Zn-Ni-Cu compound ZnNi₂Cu₃ (P6/mmm, hexagonal)
functional: hybrid DFT (HSE06)
formation enthalpy: 0.16 eV/atom

Hf-Zr-In compound HfZrIn (I4mm, tetragonal)
functional: N12
formation enthalpy: -0.22 eV/atom

cesium potassium palladium iodide (CsKPdI₄) (Pmmm, orthorhombic)
functional: SevenNet-l3i5 (machine-learned potential)
bulk modulus B: 7 GPa

BeS₂SeTeZn₃ (Amm2, orthorhombic)
functional: PET-OMat-S+D3(BJ) (machine-learned potential)
bulk modulus B: 68 GPa

V2FeNi9 (Immm)
functional: DFT (PBEsol)
bulk modulus B: 234 GPa

Cu-Au-In compound CuAu₂In₄ (R3̄m, rhombohedral)
functional: DFT (PBEsol)
bulk modulus B: 80 GPa

strontium lead copper antimonide (SrPbCu₂Sb₂) (P3̄m1, trigonal)
functional: PET-OMat-S (machine-learned potential)
formation enthalpy: -0.32 eV/atom

lutetium silver oxide (Lu₃AgO₆) (P1̄, triclinic)
functional: HSE12
remark: doubtful
hole conductivity effective mass (directional harmonic mean): 1.267 m_e

strontium cobalt germanide (SrCo₂Ge₂) (I4/mmm, tetragonal)
functional: DFT (PBEsol)
mass density: 6.896 g/cm^3
mean nearest-neighbour distance: 2.487 Å
unit-cell parameter a: 3.972 Å
lattice parameter c: 10.71 Å
mean distance d_avg of the 22 nearest atoms from the Sr site: 3.441 Å
observed: a = 4.08, c = 10.65 Å

YHfCu4 (P4/mmm)
functional: DFT (PBEsol)
bulk modulus B: 117 GPa

ordered Cs₂Te₀.₅Se₀.₅ (P4/mmm, tetragonal)
functional: PET-OMAD-S (machine-learned potential)
cell volume per atom: 51.6 Å³ per atom

BCu₂GaS₄ (I4̄, tetragonal)
functional: DFT (r2SCAN)
frequency of the lowest Γ-point optical mode (negative values denote imaginary frequencies): 89.07 cm^-1
mean high-frequency relative permittivity: 7.516
static refractive index n(0) averaged over directions: 2.741
birefringence (ne − no): -0.011